r²SCAN gives CaYPd2 (Fm-3m, #225) a solar absorptance of a flat surface of 36 %, a Q_LSP (−ε′/ε″) at 633 nm of 1.16, a R at 633 nm of 68 % and a daylight transmittance at a film thickness of 10 nm of 50 %.

r2SCAN+rVV10 gives ThTe (Pm-3m) a formation energy per atom of -1.27 eV atom⁻¹.

r2SCAN+rVV10 gives InGa3SeS3 (R3m, #160) a formation energy per atom of -0.70 eV atom⁻¹.

HSE06 gives Na7TaAs4 (P-43m) a calculated bandgap energy of 1.65 eV.

r²SCAN gives PdP4 (C2/m) a mass per unit volume of 4.50 g cm⁻³, an E_hull (compound itself excluded from the hull) of 113 meV/atom, a cohesion energy of 3.71 eV atom⁻¹ and a Fermi-level density of states of 0.27 per eV per atom.

r2SCAN with spin-orbit coupling predicts that Tl3BiSe3 (R3m, #160) has a valley splitting Δ_v of the valence band edge at the r²SCAN level of 0.000 meV.

HSE06 gives GaO (Pnnm, #58) a calculated bandgap energy of 2.89 eV.

r²SCAN gives Fe2Pd5In (P4/mmm, #123) a net spin moment of 0.96 μB/atom.

r²SCAN predicts that CsAc(CO3)2 (C2/c, #15) has an E_hull (compound itself excluded from the hull) of -23 meV/atom.

r²SCAN gives MgAl3Ge (P4/nmm, #129) a net spin moment of 0.00 μB/atom.

r2SCAN+rVV10 predicts that ordered TlI1.5Br0.5 (P4/nmm, #129) has a static relative permittivity of 19.5.

r²SCAN predicts that Ba2YbTl2H2 (I4/mmm) has a mass per unit volume of 7.40 g cm⁻³, an E_hull (compound itself excluded from the hull) of 54 meV/atom, a cohesion energy of 2.69 eV atom⁻¹ and a Fermi-level density of states of 0.50 per eV per atom.

r2SCAN, of the electrons alone, at long wavelengths gives Ba2HfO4 (Pnma, #62) a refractive index n of 1.771 and a birefringence δ of 0.042.

LDA gives V3RhH (P4_2/mmc, #131) a volume of 10.7 Å^3/atom.

r2SCAN, from the Fermi surface gives Zr5Si3 (I4/mcm, #140) a ⟨ħω_p⟩ of 2.60 eV.

r²SCAN predicts that MgPdSb (P6_3mc, #186) has a plasma energy (minimum over polarisation directions) of 4.48 eV, a solar absorptance of a flat surface of 43 %, a Q_LSP (−ε′/ε″) at 633 nm of 0.38, a R at 633 nm of 36 %, a daylight transmittance at a film thickness of 10 nm of 66 % and a reflectivity difference ΔR between polarisations at λ = 633 nm of 25 points.

r²SCAN predicts that Mg2RhH2 (I4/mmm, #139) has a net spin moment of 0.00 μB/atom.

r²SCAN gives CaZn2 (P6/mmm, #191) a volume of 21.5 Å^3/atom.

derived from perturbation theory for the dielectric response (r2SCAN) gives TlPb2InS4 (Cmmm, #65) a refractive index for light polarised along the slowest principal axis of 3.51 and a mean Born effective charge Z* of indium of 4.25 e.

r²SCAN gives ThTaN3 (Imma, #74) a volume of 13.1 Å^3/atom.

r2SCAN+D4 gives α-HgI2 (P42/nmc) a mass per unit volume of 6.09 g cm⁻³ and an E_hull (compound itself excluded from the hull) of -70 meV/atom. When it is measured, the density is 6271 kg/m³.

HSE06 gives NaAcPo2 (I4_1/amd, #141) a calculated bandgap energy of 2.10 eV.

r²SCAN gives NaHg (P4/mmm, #123) a volume of 24.8 Å^3/atom. Experiment gives NaHg (Cmcm) a volume of 25.26 Å³/atom (diffraction).

r2SCAN, averaged at 300 K gives CaCdO2 (R-3m, #166) an avg. m_h* of 1.09 mₑ.

r²SCAN predicts that BeGeN2 (Pmc21) has a mean LO-phonon energy E_LO of 106 meV.

linear response in PBEsol predicts that CaRh6Sb4 (P-6m2) has an electron-phonon coupling constant of 0.30.

r²SCAN predicts that HoPd5Ge (P4/mmm, #123) has a volume of 16.9 Å^3/atom.

r2SCAN+rVV10 gives SnGe4Te5 (R3m) a mass per unit volume of 6.20 g cm⁻³, an E_hull (compound itself excluded from the hull) of 28 meV/atom and a cohesion energy of 3.31 eV atom⁻¹.

PBEsol gives SrBi2O4 (C2/m, #12) a net spin moment of 0.00 μB/atom.

r2SCAN+rVV10 gives KIn2PS2 (P-4m2, #115) a volume of 26.0 Å^3/atom.

HSE06 predicts that CsAsO2 (Pbcm) has a calculated bandgap energy of 5.09 eV.

HSE06 predicts that Cs2Ag2TiS4 (P42/mcm) has a calculated min. direct gap of 2.88 eV.